First-principles data

Calculations on Zr<sub>3</sub>Rh<sub>4</sub>Si<sub>4</sub> (Immm, No. 71) with r²SCAN yield a bulk modulus B of 198 GPa.
With r²SCAN, we obtain for Li<sub>4</sub>Cr<sub>3</sub>Ti<sub>3</sub>V<sub>2</sub>O<sub>16</sub> (Cm, No. 8) a heat of formation of -2.7 eV atom⁻¹.
With r²SCAN, we obtain for the (110) surface of Ag2Ga2SeS3 (C2) a specific surface energy of 0.4 J/m².
Calculations on U<sub>8</sub>PtSb<sub>8</sub>Te<sub>7</sub> (I4mm, No. 107) with r2SCAN+rVV10 yield a highest magnetic moment on any atom of 2.63 μB, a volume magnetization μ<sub>0M</sub> of 0.37 T, an unsigned degree of spin polarisation at E<sub>F</sub> of 78 % and an energy advantage of parallel spin alignment over the best alternative arrangement of 5 meV per magnetic atom.
Calculations on Pb<sub>3</sub>TiO<sub>6</sub> (Cmc2<sub>1</sub>, No. 36) with r2SCAN+rVV10 yield a magnetic moment of 0.0 μ_B/atom.
Calculations on the (010) surface of Sn16O31S (Fmm2) with r²SCAN yield a specific surface energy of 1.1 J/m².
With r²SCAN, we obtain for Ti<sub>5</sub>Ga<sub>3</sub>Al(10-11) (P6<sub>3</sub>/mcm, No. 193) a specific surface energy of 1.8 J/m².
With r2SCAN+rVV10, we obtain for Au1 Cd3 Hg8 S4 Te8 (Cm, no. 8) a heat of formation of -0.2 eV atom⁻¹.
With HSE, we obtain for In<sub>4</sub>SnSe<sub>4</sub> (Pa-3, No. 205) a calculated direct gap E<sub>g</sub>^dir of 1.72 eV and a calculated band gap in the presence of spin-orbit coupling of 1.57 eV. In experiments on it, the band gap is 1.6 eV (powder, diffuse reflectance UV-visible spectroscopy).
Calculations on Mo<sub>2</sub>Co<sub>3</sub>Si(20-23) (P6<sub>3</sub>/mmc, No. 194) with r²SCAN yield a specific surface energy of 2.9 J/m².
Calculations on CsCl-type LiPd(1 1 0) with r²SCAN yield a specific surface energy of 1.1 J/m².
With r²SCAN, we obtain for BaRh<sub>2</sub>Si<sub>2</sub>(1 1 0) (P2<sub>1</sub>/c, No. 14) an E<sub>ad</sub> (intact N<sub>2</sub>, r2SCAN) of -0.66 eV.